DFT results

r2SCAN-L run on Pd3Co [P6_3/mmc, No. 194] finished: calculated electronic band gap = 0.00 eV
HSE06 run on Ru2CoPt4Al [P4/mmm, No. 123], fixed Ru2CoPt4Cu cell finished: calculated electronic band gap = 0.00 eV
GLLB-SC run on scheelite-type calcium molybdate, under 8 GPa pressure finished: calculated electronic band gap = 5.64 eV [experiment: CaMoO4 (tetragonal scheelite, I41/a) at ambient pressure: band gap 3.79 eV (powder, UV-vis diffuse reflectance)]
HSE06 run on Mn4FeAl5 [P4/mmm] finished: calculated electronic band gap = 0.00 eV
DD-RSH-CAM run on Pb2HfTiO6 [I4/mmm, No. 139] finished: calculated electronic band gap = 3.91 eV
MGGAC run on Ag2CdSiSTe3 [Cm, No. 8], Cm ordered phase, 50% dissimilar pairs finished: calculated electronic band gap = 1.60 eV
HSE06 run on RaSr2Hg6As6 [P-31m, No. 162] finished: calculated electronic band gap = 0.00 eV
mBEEF run on Mn5Fe2Pt7 [P4/mmm] (remark: not the ground state) finished: calculated electronic band gap = 0.00 eV